Simulation summary

Within PBEsol, orthorhombic La₂CuAuZn₄Sn₂ (Amm2) is found to have a polycrystalline shear wave velocity of 1.997 km/s and a Debye temperature derived from elastic moduli of 242.6 K.
Within HSE06, monoclinic La₂H₂Te₂SeS (Pm) is found to have a polycrystalline shear wave velocity of 1.776 km/s and a Debye temperature derived from elastic moduli of 195.5 K.
Within HSE06, tetragonal Al₃NiPt₄ (I4/mmm) is found to have a polycrystalline shear wave velocity of 2.482 km/s and a Debye temperature derived from elastic moduli of 345.0 K.
tetragonal Al₃AsSb₂ (I4̄m2) was studied in PBEsol, where its polycrystalline shear wave velocity equals 2.784 km/s and its Debye temperature derived from elastic moduli equals 307.8 K.
Within PBEsol, tetragonal Ti₂Pt₂SnSi (P4̄m2) is found to have a polycrystalline shear wave velocity of 2.635 km/s and a Debye temperature derived from elastic moduli of 335.3 K.
Within PBEsol, tetragonal ordered AlP₀.₂As₀.₈ (I4̄m2) is found to have a polycrystalline shear wave velocity of 3.430 km/s and a Debye temperature derived from elastic moduli of 403.5 K.
Ba3SrAu2O4Br2 (Cm) was studied in PBEsol, where its polycrystalline shear wave velocity equals 1.547 km/s and its Debye temperature derived from elastic moduli equals 176.7 K.
monoclinic Al₃PAsSb (Cm) was studied in r2SCAN, where its polycrystalline shear wave velocity equals 3.448 km/s and its Debye temperature derived from elastic moduli equals 395.3 K.
C54 RuAl₂ was studied in r2SCAN, where its polycrystalline shear wave velocity equals 4.303 km/s and its Debye temperature derived from elastic moduli equals 593.4 K. Measurements on RuAl2 (Fddd) find a Debye temperature of 520 K (orthorhombic TiSi2 type, ceramic, from elastic constants, ultrasonic pulse echo).
Within SevenNet-0 (machine-learned potential), cubic Nb₃CrC₄ (Pm3̄m) is found to have a polycrystalline shear wave velocity of 4.256 km/s and a Debye temperature derived from elastic moduli of 638.2 K.
Within PBEsol, orthorhombic GaAlPSb (Pmm2) is found to have a polycrystalline shear wave velocity of 2.954 km/s and a Debye temperature derived from elastic moduli of 337.5 K.
Within PBEsol, hexagonal ordered MgTe₀.₂₅Se₀.₇₅ (P6₃mc) is found to have a polycrystalline shear wave velocity of 1.972 km/s and a Debye temperature derived from elastic moduli of 218.2 K.